First-principles data

With PET-MAD-S 1.6 (machine-learned potential), we obtain for Nb6AlGa in Pm-3 a ΔEf of -0.24 eV per atom.
Calculations on Ba6 Bi1 Cd1 Sb1 in P-6 with DFT (r2SCAN) yield a ΔEf of -0.75 eV per atom.
Calculations on SbAl7P2As6 in Pm with PET-OMAD-S (machine-learned potential) yield a ΔEf of -0.32 eV per atom.
Calculations on PtZn2Ge in P63/mmc with PET-OMat-S (machine-learned potential) yield a ΔEf of -0.26 eV per atom.
With DFT (LDA), we obtain for Cs1 F6 In1 Sn1 in P312 (remark: doubtful: it includes the strain energy of another functional's geometry) a ΔEf of -2.58 eV per atom.
Calculations on Ag1 Ca2 Pd2 in C2/c with MACE-MPA-0 (machine-learned potential) yield a ΔEf of -0.60 eV per atom.
With SOGGA, we obtain for Al1 Bi1 Ca2 O6 in Fm-3m a ΔEf of -2.21 eV per atom.
Calculations on Zr4NiPdGe2Si2 in Cm with DFT (r2SCAN) yield a ΔEf of -0.93 eV per atom.
With rev-vdW-DF2, we obtain for ordered AgGaS1.5Se0.5 in R3m a ΔEf of -0.15 eV per atom.
With optB88-vdW, we obtain for CoNiSe3 in R-3 a ΔEf of -0.29 eV per atom.
Calculations on VBiO3 in Pnma with PBE+U yield a ΔEf of -2.08 eV per atom.
Calculations on naphthalene (C10H8) with HSE06+D3(BJ) (remark: doubtful: it includes the strain energy of another functional's geometry) yield a ΔEf of -0.02 eV per atom. As measured, C10H8 (P21/c) has a formation enthalpy of 78.53 kJ/mol (298.15 K, combustion calorimetry).
With BLYP, we obtain for Se1 Te1 Zr1 in P1 (P1 order with 58% unlike pairs) (remark: doubtful: it includes the strain energy of another functional's geometry) a ΔEf of -0.90 eV per atom.
Calculations on Ca2 Cd3 Cu2 in C2/m with DFT (r2SCAN) yield a ΔEf of -0.22 eV per atom.
Calculations on F3 Ga1 Nb1 in Pm-3m with vdW-DF-cx (remark: doubtful: it includes the strain energy of another functional's geometry) yield a ΔEf of -1.77 eV per atom.
With MACE-MPA-0+D3(BJ) (machine-learned potential), we obtain for Ir1 Li1 S2 in P-3m1 a ΔEf of -0.84 eV per atom.
With DFT (PBEsol), we obtain for Al1 B4 Mn2 W1 in Pmmm a ΔEf of -0.41 eV per atom.
Calculations on YCo2Sb2 in I4/mmm with r²SCAN-L (remark: doubtful: it includes the strain energy of another functional's geometry) yield a ΔEf of -0.42 eV per atom.
Calculations on Au3 Bi1 In1 Sb1 in P21/m with DFT (r2SCAN) (remark: doubtful: it includes the strain energy of another functional's geometry) yield a ΔEf of -0.05 eV per atom.
Calculations on Ag3Cd2SbO6 in C2/m with DFT (r2SCAN) yield a ΔEf of -1.01 eV per atom.
With rMS-RPBEl, we obtain for IrTi7 in Fm-3m a ΔEf of -0.11 eV per atom.
Calculations on Cu1 Nb1 O3 in R-3 with MACE-MPA-0 (machine-learned potential) yield a ΔEf of -1.93 eV per atom.
With rMS-RPBEl, we obtain for NiPtSi4 in P21212 a ΔEf of -0.30 eV per atom.
With DFT (PBEsol), we obtain for As1 Ni1 P1 Zr2 in P63/mmc a ΔEf of -1.26 eV per atom.
Calculations on Mo1 O5 W1 in Pmma with hybrid DFT (HSE06) (remark: doubtful: it includes the strain energy of another functional's geometry) yield a ΔEf of -1.82 eV per atom.
Calculations on ordered K0.2Na0.8Br in Immm with PET-OMat-S (machine-learned potential) yield a ΔEf of -1.71 eV per atom.
Calculations on Ca2 Fe3 O8 Y1 in P4/mmm with DFT (r2SCAN) yield a ΔEf of -2.46 eV per atom.
Calculations on ordered CuIn0.5Al0.5Se2 in Ama2 with DFT (LDA) (remark: doubtful: it includes the strain energy of another functional's geometry) yield a ΔEf of -0.47 eV per atom.
With optB86b-vdW, we obtain for Al4 As4 S1 Zn1 in R3m a ΔEf of -0.57 eV per atom.
With hybrid DFT (HSE06), we obtain for C6H8Cl2N2Pd in P2/c (remark: doubtful: it includes the strain energy of another functional's geometry) a ΔEf of -0.26 eV per atom.
Calculations on LaAgZn2Si in Imm2 with mBEEF (remark: doubtful: it includes the strain energy of another functional's geometry) yield a ΔEf of -0.43 eV per atom.
Calculations on MgHg5Se6 in R32 with MACE-MPA-0 (machine-learned potential) yield a ΔEf of -0.29 eV per atom.